First-principles data

Crystal	Symmetry	Case	Method	Remark	Result	measured
Ta2Mo8Ge3Si3	No. 5	-	r2SCAN	-	density of states within about 0.4 eV of the Fermi level 0.616 states/eV per atom	-
Mn3Ge	P63/mmc	Al substituting for Ge, 1 in 6	PBE	doubtful	density of states within about 0.4 eV of the Fermi level 1.104 states/eV per atom; spin polarisation near the Fermi level 22.96 %; net spin moment of the cell 28.83 μB; largest spin moment on one atom 1.640 μB	-
SnGe3Se2Te2(010) surface	No. 8	8.2 Å film	LDA	-	electron affinity 4.21 eV	-
Y2InN3	I4/mmm	neutral Y-on-In antisite, 30-atom cell, from the pure elements	LDA	doubtful: it includes the strain energy of another functional's geometry	defect formation energy -4.35 eV	-
titanium ruthenium oxide TiRuO4	-	(010)-oriented slab, about 13 Å thick ({110} on the underlying tetragonal axes), with S for the outermost O	WC	-	density of states within about 0.2 eV of the Fermi level 0.574 states/eV per atom; spin polarisation near the Fermi level 11.23 %; largest spin moment on one atom 0.418 μB	-
barium calcium zirconium oxide Ba2CaZr3O9	No. 38	-	PBE	-	calculated band gap 3.29 eV	-
CaZnC2O6	No. 148	Al on the C site, 1 in 8	r2SCAN	-	lattice constant a 4.833 Å; lattice constant c 16.03 Å; mean distance from the doped site to its 3 nearest neighbours 1.760 Å; change in volume per atom 1.003 %	-
triclinic CaGe2O5	-	-	rigid-ion Morse (force field)	doubtful	volume 11.8 Å³ per atom	volume 11.35 Å³/atom (diffraction)
Si3CGe2	No. 8	As on the Ge site (site 4 of 4), 8.33% As	LDA	-	density of states within about 0.4 eV of the Fermi level 0.122 states/eV per atom	-
palladium nickel germanide PdNiGe2	-	(100)-oriented slab, about 9 Å thick (on the ordered crystal's own axes), with Ir for the outermost Ni	PBEsol	-	density of states within about 0.2 eV of the Fermi level 0.491 states/eV per atom	-
tantalum tungsten carbide TaW3C4	No. 25	B on the C site (next to 2 Ta and 4 W), 1 in 16	PBEsol	-	substitution energy 1.08 eV	-
gallium indium antimonide GaInSb2	No. 156	neutral antisite In on the Ga sublattice, 36-atom cell, from the pure elements	PBE	doubtful: it includes the strain energy of another functional's geometry	defect formation energy 0.34 eV	-
W	No. 229	substitutional Zn dopant, 1 in 32	rev-vdW-DF2	-	density of states within about 0.4 eV of the Fermi level 0.446 states/eV per atom	-
antifluorite K2S(111) surface	-	12.7 Å film	PBE	doubtful: it includes the strain energy of another functional's geometry	surface energy 0.17 J/m²	-
lithium gallium oxide LiGaO2	No. 92	-	PBEsol+D3(BJ)	-	calculated smallest direct gap 3.340 eV	LiGaO2 (Pna21): band gap 5.2 eV
Fe3SSe2	No. 156	free-standing 2D crystal, 1 layer	PBE+D3(BJ)	doubtful	density of states within about 0.2 eV of the Fermi level 0.987 states/eV per atom	-
Al2CS	R3m	P substituting for C, 1 in 16	PBEsol	doubtful	net spin moment of the cell 0.249 μB; largest spin moment on one atom 0.001 μB	-
tin selenide SnSe2	-	free-standing 2D crystal, under +0.5% of biaxial strain in its plane	PBE	-	ionization potential 6.10 eV	-
Rh-Co compound RhCo	No. 187	-	r2SCAN	-	density of states within about 0.2 eV of the Fermi level 0.773 states/eV per atom; mean Fermi velocity 4.702 10⁵ m/s; spin polarisation near the Fermi level -49.13 %; largest spin moment on one atom 2.083 μB	-
MnCo2Au	Pmm2	-	PBE	-	net moment 1.74 μB per atom	-
ZrSiSe	P4/nmm	(100) surface, 9.0 Å film	SCAN	doubtful: it includes the strain energy of another functional's geometry	surface energy 1.71 J/m²	-
Ag-Cu-Al compound AgCu2Al3	No. 5	(100) slab, 4.5 Å film	PBEsol	-	mean distance to the nearest neighbour 2.608 Å; distance between the film's outermost nuclei 2.629 Å; shortest distance between two atoms 2.576 Å	-
lithium magnesium nitride LiMgN	-	(101)-oriented slab, about 12 Å thick, with K for the outermost Li	rev-vdW-DF2	-	work function 2.04 eV	-
ramsdellite MnO2	Pnma	(100) surface, 13.6 Å film	LDA	not the ground state	work function 6.82 eV	MnO2 (β, P42/mnm): work function 5.38 eV (pyrolytic, high vacuum after heat treatment)
C49 TiSi2	Cmcm	(001) surface, 8.8 Å film	revPBE	-	work function 4.23 eV	TiSi2 (Fddd): work function 4.53 eV (photoemission in ultrahigh vacuum)
zirconium tungsten oxide ZrW3O8	No. 1	-	vdW-DF-cx	doubtful: it includes the strain energy of another functional's geometry	energy of mixing from ZrO2 and WO2 in the P21/c structure 68.69 meV/atom	-
hexagonal GaTe	-	free-standing 2D crystal, 3 layers	PBE+D3(BJ)	-	mean distance to the nearest neighbour 2.564 Å; height between the outermost atoms 21.74 Å; mean spacing of the layers 8.361 Å	-
wurtzite CdTe(11-20) surface	-	4.7 Å film	PBE+D3(BJ)	-	ionization potential 5.57 eV	CdTe (F-43m): ionisation energy 5.7 eV
titanium vanadium oxide TiVO4	No. 119	(100) slab, 5.7 Å film	PBE	-	mean distance to the nearest neighbour 1.853 Å; distance between the film's outermost nuclei 4.573 Å; shortest distance between two atoms 1.752 Å	-
Tl8C4Te2SeS	No. 160	-	HSEsol	doubtful: it includes the strain energy of another functional's geometry	energy of mixing from Tl4C2TeSe and Tl4C2TeS in the R3m structure 2.039 meV/atom	-
CsCl-type MnRh(110) surface	-	8.5 Å film	PBEsol	-	surface energy 2.23 J/m²	-
magnesium zinc oxide MgZnO2	No. 26	neutral Mg vacancy defect, 32-atom cell, from the pure elements	PBE	-	defect formation energy 8.12 eV	-